Computed values

Q: What does r2SCAN give for Sc3NiPd2Sn3 in P-62m (remark: metallic, and in good metals electrons carry most of the heat)?
A: The Pugh's ductility index (B/G) is 1.97, the longitudinal wave velocity is 5.06 km s⁻¹, the shear wave velocity is 2.78 km s⁻¹, the average sound velocity is 3.10 km s⁻¹, the Debye temperature is 348 K and the minimum lattice thermal conductivity κ_min is 0.84 W/m·K.

Task: estimate the r2SCAN result for SrNi3In2 in P6/mmm (remark: metallic, and in good metals electrons carry most of the heat).
Answer: Pugh's ductility index (B/G) 1.85, longitudinal wave velocity 4.61 km s⁻¹, shear wave velocity 2.59 km s⁻¹, average sound velocity 2.88 km s⁻¹, Debye temperature 324 K and minimum lattice thermal conductivity κ_min 0.78 W/m·K

Task: estimate the r2SCAN result for In2Ti3S8 in C2/m.
Answer: Pugh's ductility index (B/G) 2.52, longitudinal wave velocity 5.28 km s⁻¹, shear wave velocity 2.69 km s⁻¹, average sound velocity 3.01 km s⁻¹, Debye temperature 323 K and minimum lattice thermal conductivity κ_min 0.77 W/m·K

Task: estimate the r²SCAN+rVV10 result for RbMgScTe3 in P2_1/m.
Answer: Pugh's ductility index (B/G) 1.43, longitudinal wave velocity 3.07 km s⁻¹, shear wave velocity 1.85 km s⁻¹, average sound velocity 2.04 km s⁻¹, Debye temperature 187 K and minimum lattice thermal conductivity κ_min 0.36 W/m·K

Q: What does r2SCAN give for CaY3Pt2 in Pmc2_1 (remark: metallic, and in good metals electrons carry most of the heat)?
A: The Pugh's ductility index (B/G) is 3.14, the longitudinal wave velocity is 3.55 km s⁻¹, the shear wave velocity is 1.68 km s⁻¹, the average sound velocity is 1.89 km s⁻¹, the Debye temperature is 191 K and the minimum lattice thermal conductivity κ_min is 0.44 W/m·K.

Q: What does r2SCAN give for Sc3Zr3TaN8 in R-3m (remark: metallic, and in good metals electrons carry most of the heat)?
A: The Pugh's ductility index (B/G) is 1.36, the longitudinal wave velocity is 8.20 km s⁻¹, the shear wave velocity is 5.00 km s⁻¹, the average sound velocity is 5.52 km s⁻¹, the Debye temperature is 713 K and the minimum lattice thermal conductivity κ_min is 1.9 W/m·K.

Q: What does r2SCAN give for Sc10C3Bi4 in I4/mmm (remark: metallic, and in good metals electrons carry most of the heat)?
A: The Pugh's ductility index (B/G) is 1.64, the longitudinal wave velocity is 4.96 km s⁻¹, the shear wave velocity is 2.88 km s⁻¹, the average sound velocity is 3.19 km s⁻¹, the Debye temperature is 349 K and the minimum lattice thermal conductivity κ_min is 0.80 W/m·K.

Task: estimate the r2SCAN result for HfTi4Ru in C2/m (remark: metallic, and in good metals electrons carry most of the heat).
Answer: Pugh's ductility index (B/G) 1.93, longitudinal wave velocity 5.54 km s⁻¹, shear wave velocity 3.06 km s⁻¹, average sound velocity 3.41 km s⁻¹, Debye temperature 395 K and minimum lattice thermal conductivity κ_min 0.98 W/m·K

Q: What does r2SCAN give for Mg2CuN in Cmcm (remark: metallic, and in good metals electrons carry most of the heat)?
A: The Pugh's ductility index (B/G) is 1.71, the longitudinal wave velocity is 6.01 km s⁻¹, the shear wave velocity is 3.44 km s⁻¹, the average sound velocity is 3.82 km s⁻¹, the Debye temperature is 478 K and the minimum lattice thermal conductivity κ_min is 1.3 W/m·K.

Task: estimate the r2SCAN result for barium aluminum borate difluoride in P-62c.
Answer: Pugh's ductility index (B/G) 1.84, longitudinal wave velocity 5.52 km s⁻¹, shear wave velocity 3.10 km s⁻¹, average sound velocity 3.45 km s⁻¹, Debye temperature 447 K and minimum lattice thermal conductivity κ_min 1.2 W/m·K

Q: What does r2SCAN give for Sc3GaN in Cmcm (remark: metallic, and in good metals electrons carry most of the heat)?
A: The Pugh's ductility index (B/G) is 1.38, the longitudinal wave velocity is 7.03 km s⁻¹, the shear wave velocity is 4.26 km s⁻¹, the average sound velocity is 4.71 km s⁻¹, the Debye temperature is 546 K and the minimum lattice thermal conductivity κ_min is 1.3 W/m·K.

Q: What does r2SCAN give for V3W2 in C2/m (remark: metallic, and in good metals electrons carry most of the heat)?
A: The Pugh's ductility index (B/G) is 4.05, the longitudinal wave velocity is 5.15 km s⁻¹, the shear wave velocity is 2.22 km s⁻¹, the average sound velocity is 2.51 km s⁻¹, the Debye temperature is 308 K and the minimum lattice thermal conductivity κ_min is 0.91 W/m·K.

Q: What does r²SCAN+rVV10 give for sodium tricyanomelaminate trihydrate in P-62c?
A: The Pugh's ductility index (B/G) is 2.10, the longitudinal wave velocity is 5.25 km s⁻¹, the shear wave velocity is 2.83 km s⁻¹, the average sound velocity is 3.16 km s⁻¹, the Debye temperature is 428 K and the minimum lattice thermal conductivity κ_min is 1.3 W/m·K.

Task: estimate the r2SCAN result for Sr2MnZn2As2O2 in I4/mmm (remark: metallic, and in good metals electrons carry most of the heat).
Answer: Pugh's ductility index (B/G) 1.70, longitudinal wave velocity 4.78 km s⁻¹, shear wave velocity 2.74 km s⁻¹, average sound velocity 3.05 km s⁻¹, Debye temperature 348 K and minimum lattice thermal conductivity κ_min 0.84 W/m·K
As measured, Sr2MnZn2As2O2 (I4/mmm) has a Debye temperature of 252 K (polycrystal, calorimetric, T^3 term of heat capacity).

Q: What does r2SCAN give for Ni4Cu2Si7 in C2/m (remark: metallic, and in good metals electrons carry most of the heat)?
A: The Pugh's ductility index (B/G) is 2.17, the longitudinal wave velocity is 6.94 km s⁻¹, the shear wave velocity is 3.71 km s⁻¹, the average sound velocity is 4.14 km s⁻¹, the Debye temperature is 524 K and the minimum lattice thermal conductivity κ_min is 1.4 W/m·K.

Task: estimate the r2SCAN result for Cu2HgIn2S5 in Cm.
Answer: Pugh's ductility index (B/G) 2.91, longitudinal wave velocity 4.33 km s⁻¹, shear wave velocity 2.10 km s⁻¹, average sound velocity 2.36 km s⁻¹, Debye temperature 250 K and minimum lattice thermal conductivity κ_min 0.60 W/m·K

Q: What does r²SCAN+U give for MgFeF4 in Cmmm?
A: The Pugh's ductility index (B/G) is 2.79, the longitudinal wave velocity is 6.56 km s⁻¹, the shear wave velocity is 3.23 km s⁻¹, the average sound velocity is 3.63 km s⁻¹, the Debye temperature is 477 K and the minimum lattice thermal conductivity κ_min is 1.4 W/m·K.

Q: What does r2SCAN give for La8Co3 in R-3 (remark: metallic, and in good metals electrons carry most of the heat)?
A: The Pugh's ductility index (B/G) is 4.12, the longitudinal wave velocity is 2.32 km s⁻¹, the shear wave velocity is 0.99 km s⁻¹, the average sound velocity is 1.12 km s⁻¹, the Debye temperature is 107 K and the minimum lattice thermal conductivity κ_min is 0.25 W/m·K.

Task: estimate the r2SCAN result for Ti2CoNiIr2Al2 in P-4m2 (remark: metallic, and in good metals electrons carry most of the heat).
Answer: Pugh's ductility index (B/G) 2.44, longitudinal wave velocity 5.68 km s⁻¹, shear wave velocity 2.92 km s⁻¹, average sound velocity 3.27 km s⁻¹, Debye temperature 410 K and minimum lattice thermal conductivity κ_min 1.1 W/m·K

Task: estimate the r2SCAN result for Mn2CrGe in F-43m (remark: metallic, and in good metals electrons carry most of the heat).
Answer: Pugh's ductility index (B/G) 3.71, longitudinal wave velocity 4.42 km s⁻¹, shear wave velocity 1.97 km s⁻¹, average sound velocity 2.22 km s⁻¹, Debye temperature 271 K and minimum lattice thermal conductivity κ_min 0.78 W/m·K

Q: What does r2SCAN give for Sc5Sb2 in Cmcm (remark: metallic, and in good metals electrons carry most of the heat)?
A: The Pugh's ductility index (B/G) is 1.66, the longitudinal wave velocity is 5.27 km s⁻¹, the shear wave velocity is 3.04 km s⁻¹, the average sound velocity is 3.38 km s⁻¹, the Debye temperature is 351 K and the minimum lattice thermal conductivity κ_min is 0.77 W/m·K.

Q: What does r²SCAN+rVV10 give for K2ZrTe3 in P21/c?
A: The Pugh's ductility index (B/G) is 2.55, the longitudinal wave velocity is 2.49 km s⁻¹, the shear wave velocity is 1.26 km s⁻¹, the average sound velocity is 1.42 km s⁻¹, the Debye temperature is 128 K and the minimum lattice thermal conductivity κ_min is 0.26 W/m·K.

Q: What does r2SCAN give for La2Pd4InGa3 in P-4m2 (remark: metallic, and in good metals electrons carry most of the heat)?
A: The Pugh's ductility index (B/G) is 6.41, the longitudinal wave velocity is 3.85 km s⁻¹, the shear wave velocity is 1.38 km s⁻¹, the average sound velocity is 1.57 km s⁻¹, the Debye temperature is 171 K and the minimum lattice thermal conductivity κ_min is 0.49 W/m·K.

Q: What does r2SCAN give for LaScSi in P4/nmm (remark: metallic, and in good metals electrons carry most of the heat)?
A: The Pugh's ductility index (B/G) is 1.62, the longitudinal wave velocity is 5.07 km s⁻¹, the shear wave velocity is 2.95 km s⁻¹, the average sound velocity is 3.27 km s⁻¹, the Debye temperature is 331 K and the minimum lattice thermal conductivity κ_min is 0.70 W/m·K.